[DFT (r2SCAN)] tungsten tetrachloride oxide (WOCl4) in I4: volume = 25.2 Å³/atom; vs lab value: volume = 23.94 Å³/atom (diffraction)
[B3LYP] rhombohedral tetraboron carbide: calculated band gap = 3.06 eV; vs lab value: band gap = 2.09 eV (optical measurements)
[PBE+D3] Ru3Ba4O10 in Cmce: shear modulus (isotropic average) = 43.6 GPa, E_iso = 115 GPa, polycrystalline Poisson's ratio ν = 0.317, elastic stiffness constant C11 = 172 GPa, elastic stiffness constant C12 = 74.7 GPa, elastic stiffness constant C13 = 67.3 GPa
[HSE06+D3] AlMnCu2 Heusler alloy in Fm-3m: volume = 12.8 Å³/atom; vs lab value: volume = 13.17 Å³/atom (diffraction)
[r2SCAN+rVV10] Ce7Ni3 in P63mc (remark: it relaxed far from the starting structure): cohesive energy = 4.61 eV/atom
[DFT (r2SCAN)] RbTi2(PO4)3 in R-3c: compression modulus = 127 GPa; vs lab value: bulk modulus = 104 GPa (R-3c, single crystal, high-pressure single-crystal XRD)
[DFT (PBE)] rutile-type cobalt difluoride: heat of formation = -1.73 eV/atom; vs lab value: formation enthalpy = -671.5 kJ/mol (tetragonal, 298 K)
[DFT (PBEsol)] Cr2ZnSe4 in Fd-3m (remark: in its own antiferromagnetic order): net magnetization = 0.00 μB per atom; vs lab value: saturation moment per atom = 0.82 μB (spinel, in a saturating field, 5 K, magnetometry)
[HSEsol] AlN in F-43m: top Γ-point phonon frequency ν_max with the long-range dipole-dipole (LO-TO) correction = 926 1/cm, ν_LO(Γ) = 926 1/cm; vs lab value: zone-centre LO phonon = 902 cm⁻¹ (zincblende)
[DFT (PBE)] anti-CdCl2-type yttrium hypocarbide: c-axis length = 18.395 angstrom; vs lab value: c = 17.96 Å (CdCl2 type, rhombohedral)
[optB88-vdW] hexagonal lanthanum tribromide in P6_3/m: calculated band gap = 2.91 eV; vs lab value: optical gap = 5.4 eV (10 K, synchrotron luminescence excitation spectra)
[vdW-DF2] indium trichloride (InCl3) in C2/m: heat of formation = -1.27 eV/atom; vs lab value: formation enthalpy = -537 kJ/mol (298 K)